Formula	Symmetry	System	Functional	Remark	Result	lab value
Mg3BN3	P63/mmc	-	r2SCAN	-	calculated E_gap 1.83 eV	-
double perovskite WCaSr2O6	P2_1/c	-	r2SCAN	-	net magnetization 0.00 μ_B/atom	-
IrOs3Y2(01-15)	R-3m	-	r2SCAN	-	surface formation energy 2.25 J/m2	-
Al4MgLi2Te8	P-4	-	r2SCAN+rVV10	-	compression modulus 31 GPa	-
Ga2ZnGeAs4(100)	I-4	-	r2SCAN	-	surface formation energy 0.84 J/m2	-
MoNb4O13	P1	helium interstitial defect (He(i))	r2SCAN	-	binding energy of a single interstitial He atom -0.42 eV; volume change on inserting one He atom 0.9 Å^3; Δμ_tot of the cell upon incorporation of a single He atom 0.00 μB	-
Mo5O12(01-12)	R-3c	on: cation	r2SCAN+U	-	E_ad of CO on a metal(loid) cation -1.09 eV; E_ad of H2O on a metal(loid) cation -1.50 eV; adsorption energy difference (CO minus H2O) at a metal or metalloid cation site 0.41 eV	-
CuBaLiS2	Fddd	-	r2SCAN	-	mean atomic volume 19.6 Å3/atom	-
Li5Bi4S9	I4/mmm	(101) surface	r2SCAN+rVV10	-	surface formation energy 0.37 J/m2	-
Sc2SiTe	R-3m	-	r2SCAN	-	net magnetization 0.00 μ_B/atom	-
OsCeSr2O6(010)	P2_1/c	on: cation	r2SCAN	with the H2O split	E_ad of H2O on a metal(loid) cation -1.80 eV; adsorption energy difference (CO minus H2O) at a metal or metalloid cation site -1.15 eV	-
Ba3Mo2O9	R-3c	-	r2SCAN+U	-	high-frequency relative permittivity 4.11; wavenumber of the lowest optical phonon at the Γ point 58 cm⁻¹; maximum zone-center phonon frequency with LO-TO splitting 845 cm⁻¹	-
ordered Ga0.5Al1.5O3	Ia-3	-	r2SCANh	-	calculated minimum vertical gap between the valence and conduction bands 6.30 eV; calculated density 4.56 g/cc; formation energy ΔE_cp relative to the most competing phases 59 meV/atom	Ga0.5Al1.5O3 (alloy, R-3c): band gap = 7.88 eV (film, XPS energy-loss onset)
Al2RhLi	Fm-3m	-	r2SCAN	-	formation enthalpy -0.74 eV/atom	-
Cu3MgCdIn3Si4S16	P-4	-	r2SCAN	-	compression modulus 45 GPa	-
Ti4PtO10	I4_1/a	-	r2SCAN+U	-	formation enthalpy -2.71 eV/atom	-
Al13Ga8Mg2Sr8Li8SiN31	P1	-	HSE06	-	calculated minimum vertical gap between the valence and conduction bands 3.42 eV; calculated E_g (with SOC) 3.36 eV	-
InZr3	Pmma	-	r2SCAN	-	net magnetization 0.00 μ_B/atom	-
La2Pa2TiN5	Immm	-	r2SCAN	-	site magnetic moment (max.) 0.09 μB; saturation magnetic polarisation J_s 0.07 T; abs(P(E_F)) 18 %; ferromagnetic stabilization energy relative to the lowest competing magnetic order 8 meV per magnetic atom	-
Nb5Se8	C2/m	-	r2SCAN+rVV10	-	formation enthalpy -1.02 eV/atom	-
Ba3Zn3TeO14P2	P321	-	r2SCAN+rVV10	-	formation enthalpy -2.48 eV/atom	-
Li4HfTiO6	C2	-	r2SCAN+U	-	modulus of rigidity 64 GPa; E-modulus 161 GPa	-
Pd3La7	P6_3mc	element: Pd	r2SCAN	-	surface energy γ of the lowest-energy face in its most stable termination 0.81 J/m2; top-view Pd coverage of the most stable facet 14 %	-
CuY9Cs5As3Se12	P321	-	HSE06	-	calculated E_gap 1.32 eV	-